Task: estimate the HSE06 result for Cs3TaS2Se2 [Fmm2, orthorhombic] (ε_biax = -1% in the (001) plane) (remark: without LO-TO splitting).
Answer: top zone-centre optical mode 437 cm-1

Task: estimate the TASK result for SrCaSi [P42/mmc] (remark: doubtful).
Answer: conduction-band effective mass 0.50 mₑ

Task: estimate the SevenNet-l3i5+D3(BJ) (machine-learned potential) result for RbMgAgTe2 [I-4m2].
Answer: volume per atom 30.7 A^3/atom

Task: estimate the r2SCAN result for CdPbF6 [R-3].
Answer: volume per atom 15.6 A^3/atom

Q: What does r2SCAN give for Sc<sub>2</sub>Y<sub>2</sub>Si<sub>2</sub>N [I4/mmm]?
A: The formation energy from the elements is -1.25 eV per atom.

Task: estimate the MACE-MPA-0 (machine-learned potential) result for CuNb<sub>5</sub> [Cmmm].
Answer: Voigt–Reuss–Hill shear modulus 42.89 GPa, Young's modulus E in the Hill approximation 118.5 GPa, ν<sub>VRH</sub> 0.382, polycrystalline longitudinal sound velocity 5.139 km/s, transverse wave speed c<sub>T</sub> in a polycrystalline solid 2.249 km/s and Debye temperature Θ<sub>D</sub> from the average sound velocity 292.7 K

Q: What does HSE06 give for AgAlGeSeS3 [P1]?
A: The theoretical energy band gap is 2.95 eV.

Q: What does MACE-MPA-0 (machine-learned potential) give for Pb<sub>3</sub>SnS<sub>2</sub>Se<sub>2</sub> [Cm]?
A: The formation energy from the elements is -0.52 eV per atom.

Task: estimate the SevenNet-0 (machine-learned potential) result for EuAgTeF [P4/nmm].
Answer: volume per atom 22.5 A^3/atom

Q: What does optB86b-vdW give for In4AlPSb4 [R3m] (remark: doubtful: it includes the strain energy of another functional's geometry)?
A: The formation energy from the elements is -0.07 eV per atom.

Q: What does r2SCAN give for orthorhombic nickel monogermanide?
A: The unit-cell edge length a is 5.289 Å, the unit cell dimension b is 3.463 Å, the length of lattice vector c is 5.806 Å, the volumetric mass density is 8.203 g cm⁻³, the average nearest-neighbor distance is 2.324 Å and the shortest Ni–X distance (X in the first shell) is 2.324 Å.
As measured, it has a = 5.4, b = 3.45, c = 5.85 Å (powder, X-ray diffraction, on the paper's own axes).

Task: estimate the r²SCAN+D4 result for Zn<sub>2</sub>PN<sub>3</sub> [Cmc2<sub>1</sub>].
Answer: volume per atom 10.3 A^3/atom

Task: estimate the PBEsol result for AlNiGe [F-43m].
Answer: lowest zone-centre optic mode frequency (negative when imaginary) 213.1 cm-1

Q: What does PBEsol give for Nb<sub>2</sub>ScLuO<sub>8</sub> [Cm]?
A: The Voigt–Reuss–Hill shear modulus is 46.10 GPa, the Young's modulus E in the Hill approximation is 126.0 GPa, the ν<sub>VRH</sub> is 0.367, the polycrystalline longitudinal sound velocity is 6.467 km/s and the transverse wave speed c<sub>T</sub> in a polycrystalline solid is 2.968 km/s.

Q: What does BLYP give for Sc<sub>2</sub>Ba<sub>2</sub>O<sub>5</sub> [P4/mmm]?
A: The formation energy from the elements is -3.30 eV per atom.

Q: What does PBEsol give for CsRb2TlCl6 [R3] (remark: without LO-TO splitting)?
A: The top zone-centre optical mode is 242 cm-1.

Q: What does CAM-B3LYP give for HfZrS4 [P2/m]?
A: The theoretical minimum vertical band gap is 4.504 eV.

Q: What does PET-OMAD-S (machine-learned potential) give for Au<sub>3</sub>Ca<sub>2</sub>Si [Pmm2]?
A: The compression modulus is 66 GPa.

Q: What does HSE06 give for Zn4SSeTe2 [Cm] (+3% uniaxial strain along [010])?
A: The lowest zone-centre optic mode frequency (negative when imaginary) is 52.01 cm-1.

Task: estimate the rSCAN result for Al<sub>6</sub>RhTi [P4/mmm] (remark: doubtful: it includes the strain energy of another functional's geometry).
Answer: formation energy from the elements -0.47 eV per atom

Q: What does PBEsol give for AlW<sub>3</sub>Ti<sub>4</sub> [Pmmm]?
A: The compression modulus is 178 GPa.

Task: estimate the PBEsol result for AlGa<sub>4</sub>ScP<sub>6</sub> [P3m1].
Answer: conduction-band effective mass 1.24 mₑ

Q: What does HSE06+D3(BJ) give for Ge<sub>2</sub>SSe<sub>3</sub> [Cm] (-2.4% equibiaxial strain in (001))?
A: The theoretical minimum vertical band gap is 2.067 eV, the strain energy is 7.072 meV per atom and the direction-averaged in-plane stress σ<sub>ip</sub> (positive for tension) is -1.832 GPa.

Q: What does PBEsol give for MgZn5S5Se [P3m1]?
A: The Debye temperature Θ<sub>D</sub> from the average sound velocity is 329.2 K.